Calculated properties

Within r²SCAN+rVV10, ZrTi4Se10 (No. 164) is found to have a DOS within ~0.4 eV of EF of 0.284 states/eV per atom.
Within PBEsol, HfCuPb (No. 62) is found to have a DOS within ~0.4 eV of EF of 0.534 states/eV per atom.
Within HLE17, TaMoSi (No. 62) is found to have a DOS within ~0.4 eV of EF of 0.712 states/eV per atom.
MgV2O4 (Cmcm) (no spin) was studied in PBEsol, where its DOS within ~0.4 eV of EF equals 0.580 states/eV per atom and its total energy referenced to the ferromagnetically initialised calculation equals 14.70 meV per V atom.
Within PBEsol, CePtNi3Pd (No. 74) (remark: doubtful: the average over energy may be far from the value at the Fermi level itself, and can even change the other way) is found to have a DOS within ~0.4 eV of EF of 1.922 states/eV per atom.
Within LDA, CrPt5P (No. 123) (FM) is found to have a DOS within ~0.4 eV of EF of 0.752 states/eV per atom, a degree of spin polarisation around EF of 70.48 % and a max. atomic spin moment ms of 2.885 μ_B.
Mg4TeSeS10 (P-1) was studied in HSE06, where its DOS within ~0.4 eV of EF equals 0.147 states/eV per atom.
CrRh2 (No. 62) was studied in TM, where its DOS within ~0.4 eV of EF equals 0.911 states/eV per atom.
Within r2SCAN, Ni3GeSe4 (Pmm2) is found to have a DOS within ~0.4 eV of EF of 0.776 states/eV per atom and an energy relative to the I-42m ordering of 28.90 meV per atom.
Within LDA, PuTl3 (No. 221) (+1.5% (111) biaxial strain) is found to have a DOS within ~0.4 eV of EF of 1.785 states/eV per atom, a max. atomic spin moment ms of 5.275 μ_B, an E(ε) − E(0) of 4.330 meV per atom and a half-trace of the in-plane stress tensor (compression negative) of 1.790 GPa.
NpIr2 (No. 166) was studied in LDA, where its DOS within ~0.4 eV of EF equals 2.144 states/eV per atom and its max. atomic spin moment ms equals 2.888 μ_B. As measured, NpIr2 (Fd-3m) has an ordered moment of 0.6 μB (polycrystal, for Np, 237Np Mössbauer hyperfine field).
Within PBEsol+D3(BJ), In2GaAs3 (No. 12) is found to have a DOS within ~0.4 eV of EF of 0.329 states/eV per atom.